ZnAgRbO2 in I4mm, tetragonal, in the RbKZnO2 lattice by GW (G₀W₀@HSE06) -> computed band gap 1.8 eV
Ag4TeS7 in P1, triclinic, (001) biaxial strain, ε = +1.2% by TASK -> computed band gap 2.0 eV
Zn2CdMgTeSe3 in Cm, monoclinic, shear strain of +0.75% between the [010] and [001] directions by HSE -> computed band gap 2.2 eV
MgSr2H6 in P-3m1, trigonal by HSE -> computed band gap 3.7 eV
Cd3MgSeTe3 in R3m by r²SCAN0 -> computed band gap 2.3 eV
tetragonal TiPbO3 in P4mm, tetragonal, uniaxial [100] strain of -1% by GW (G₀W₀@PBEsol) -> computed band gap 3.8 eV
La2PdCu in P4/mmm by PBEsol+SOC -> computed band gap 0.0 eV
SrMoO4 in R-3m by HSE -> computed band gap 1.8 eV
Zn2MgO3 in P-3m1, trigonal by HSE -> computed band gap 3.6 eV; vs expt.: Zn2MgO3 (alloy, P63mc): band gap 3.99 eV (film, optical transmission)
IrRbS2 in R-3m, rhombohedral by SOGGA -> computed band gap 1.1 eV
Zn3SSe2 in I-4m2, tetragonal by HSE -> computed band gap 2.6 eV
BiIn3ZnTe4 in P1, triclinic by HSE -> computed band gap 1.2 eV